Simulation summary

Cd2SeTe [P3m1]; bond-order (force field); ΘD (elastic) 186.5 K
intermetallic YNiIn [P6₃/mmc]; PET-OMat-S (machine-learned potential); ΘD (elastic) 221.3 K
intermetallic Ta₂Cr [I4/mmm]; GGA-PBEsol; ΘD (elastic) 239.6 K
cubic ZrN; GGA-PBEsol; ΘD (elastic) 683.4 K [expt.: Debye temperature = 515 K (calorimetric, heat capacity)]
ScP (scandium phosphide) [P6₃/mmc]; GGA-PBEsol; ΘD (elastic) 548.5 K
intermetallic NbCu₂ [P6/mmm]; GGA-PBEsol; ΘD (elastic) 440.9 K
In6AlGaP8 [Amm2]; MACE-MPA-0 (machine-learned potential); ΘD (elastic) 312.4 K
intermetallic IrPd [I4₁/amd], using the IrNi cell parameters; r2SCAN meta-GGA; ΘD (elastic) 479.4 K
RuIrO₄ (ruthenium iridium oxide) [Pmn2₁]; DFT-LDA; ΘD (elastic) 496.5 K
In₂Al₄As₅Sb [P3m1]; r2SCAN meta-GGA; ΘD (elastic) 316.7 K
MnRh2In4 [P4/mmm]; r2SCAN meta-GGA; ΘD (elastic) 277.3 K
MgCdS2 [P-4m2]; DFT-LDA; ΘD (elastic) 260.0 K